Computed values

At the PBEsol level, TiHf2NbO8 [Pmmm, #47] (+1.2% (100) biaxial strain) (remark: doubtful) shows a DOS within ~0.4 eV of EF of 0.274 states/eV per atom and a spin polarisation near the Fermi level of 22.33 %.
At the WC level, Nb3MoO8 [Cmmm] (-3% biaxial strain in the (100) plane) shows a DOS within ~0.4 eV of EF of 0.407 states/eV per atom, a spin polarisation near the Fermi level of -0.49 % and a largest local spin magnetic moment μ_spin of 1.296 μ_B.
At the PBEsol level, YLuRu6C4 [P6/mmm, #191] (+2.25% (0001) biaxial strain) shows a DOS within ~0.4 eV of EF of 0.475 states/eV per atom, an E_strained − E_unstrained of 17.55 meV atom⁻¹ and a ⟨σ∥⟩ (tension positive) of 10.56 GPa.
At the PBE level, MgAg6P4 [P-6m2] shows a DOS within ~0.4 eV of EF of 0.333 states/eV per atom.
At the RPBE level, FeNiO2 [C2/m] (remark: doubtful: the average over energy may be far from the value at the Fermi level itself, and can even change the other way) shows a DOS within ~0.4 eV of EF of 0.751 states/eV per atom.
According to SCAN, Nb3Ru2Al7 [Fmmm] (-1.5% biaxial strain in the (100) plane) has a DOS within ~0.4 eV of EF of 0.646 states/eV per atom.
At the LDA level, Mn2AsCl [P4mm, #99] (+1.2% (001) biaxial strain) (remark: doubtful) shows a DOS within ~0.4 eV of EF of 0.415 states/eV per atom.
According to r2SCAN, TaNbSi2C4 [P3m1, #156] (40% unlike-species pairs, P3m1 ordering) has a DOS within ~0.4 eV of EF of 0.342 states/eV per atom.
According to PBE, simple cubic Bi has a DOS within ~0.4 eV of EF of 0.638 states/eV per atom and a total energy with respect to the C2/m structure of 3.44 meV atom⁻¹.
According to r2SCAN+D3(BJ), WSTe [Pm] has a DOS within ~0.4 eV of EF of 0.241 states/eV per atom.
According to PBE, Cr3P [I-4, #82] (+0.5% (001) biaxial strain) (remark: doubtful: the average over energy may be far from the value at the Fermi level itself, and can even change the other way) has a DOS within ~0.4 eV of EF of 1.006 states/eV per atom.
At the PBE level, TaSbI [P-6m2, #187] shows a DOS within ~0.4 eV of EF of 0.747 states/eV per atom.
At the r2SCAN level, TaNbCo4 [R-3m, #166] (AFM stacking of FM (11-20) layers) shows a DOS within ~0.4 eV of EF of 1.187 states/eV per atom, a spin polarisation near the Fermi level of -0.21 % and a largest local spin magnetic moment μ_spin of 1.017 μ_B.
At the LDA level, InAl5N5As [P3m1, #156] shows a DOS within ~0.4 eV of EF of 0.122 states/eV per atom.
At the r2SCAN+D3(BJ) level, TaPI [P-6m2, #187] (shear strain of +4.5% between the [11-20] and [1-100] directions) shows a DOS within ~0.4 eV of EF of 0.538 states/eV per atom, an E_strained − E_unstrained of 6.863 meV atom⁻¹ and a shear stress σs of 2.042 GPa.
At the rSCAN level, FeCl2 [C2/m, #12] (remark: not the ground state; doubtful) shows a DOS within ~0.4 eV of EF of 0.747 states/eV per atom.
At the PBEsol level, HfVO4 [P21/c] shows a DOS within ~0.4 eV of EF of 0.419 states/eV per atom, a spin polarisation near the Fermi level of 95.53 % and a largest local spin magnetic moment μ_spin of 0.784 μ_B.
According to GFN1-xTB (tight binding), NbW2MoS8 [P3m1, #156] (-1% (0001) biaxial strain) (remark: doubtful: it relaxed to a cell whose proportions differ from the given one's by over 8%) has a DOS within ~0.4 eV of EF of 0.262 states/eV per atom, an E_strained − E_unstrained of 2.068 meV atom⁻¹ and a ⟨σ∥⟩ (tension positive) of -2.100 GPa.
According to r2SCAN, honeycomb Na2IrO3 (+2.4% uniaxial strain parallel to [010]) has a DOS within ~0.4 eV of EF of 0.334 states/eV per atom, a spin polarisation near the Fermi level of -64.01 % and a largest local spin magnetic moment μ_spin of 0.452 μ_B. Experiment gives unstrained Na2IrO3 (C2/m) an ordered moment of 0.22 μB (single crystal, for Ir, single-crystal neutron diffraction).
At the PBEsol level, Nb2AsP [Cm, #8] (-3% uniaxial strain parallel to [100]) shows a DOS within ~0.4 eV of EF of 0.259 states/eV per atom, an E_strained − E_unstrained of 9.589 meV atom⁻¹ and an applied uniaxial stress (σ > 0 for tension) of -6.254 GPa.
At the rVV10 level, NbMo2WSe8 [Pmm2] (+1.5% biaxial strain in the (010) plane) shows a DOS within ~0.4 eV of EF of 0.363 states/eV per atom, an E_strained − E_unstrained of 5.686 meV atom⁻¹ and a ⟨σ∥⟩ (tension positive) of 2.698 GPa.
At the PBEsol level, VNbO4 [P2_1, #4] (uniaxially strained by +3% along [100], zero transverse strain) shows a DOS within ~0.4 eV of EF of 0.446 states/eV per atom, a spin polarisation near the Fermi level of 76.96 %, a largest local spin magnetic moment μ_spin of 1.656 μ_B, an E_strained − E_unstrained of 9.322 meV atom⁻¹ and an applied uniaxial stress (σ > 0 for tension) of 9.496 GPa.
According to r2SCAN+rVV10, HfMoTe4 [Pm, #6] (cell parameters taken from TiMoTe4) has a DOS within ~0.4 eV of EF of 0.456 states/eV per atom.
According to MS2, SnGe2Sb2Te6 [R3m, #160] (remark: doubtful: the average over energy may be far from the value at the Fermi level itself, and can even change the other way) has a DOS within ~0.4 eV of EF of 0.235 states/eV per atom.
At the LDA level, WSnS3Se [Pm, #6] shows a DOS within ~0.4 eV of EF of 0.352 states/eV per atom.
At the PBE level, Ru2CoNiSi8 [R3m, #160] (external pressure of 8 GPa) shows a DOS within ~0.4 eV of EF of 0.336 states/eV per atom.
At the r2SCAN level, GaP2N3 [Cmcm] shows a DOS within ~0.4 eV of EF of 0.248 states/eV per atom.
At the r2SCAN level, Nb5C6 [P63/mcm] (on the lattice of Nb5N6) shows a DOS within ~0.4 eV of EF of 0.336 states/eV per atom.
At the r2SCAN level, WS2 [Pnma] shows a DOS within ~0.4 eV of EF of 0.515 states/eV per atom.
According to PBE+D3(BJ), Al3Ga3N4As2 [Amm2, #38] (cell parameters taken from Al3Ga3N4P2) has a DOS within ~0.4 eV of EF of 0.138 states/eV per atom.
According to r2SCAN, Hf3ZrNb2N6 [P3m1, #156] has a DOS within ~0.4 eV of EF of 0.365 states/eV per atom.
According to PBEsol, LiSb3Se8 [P21/c] (at 3 GPa) has a DOS within ~0.4 eV of EF of 0.312 states/eV per atom.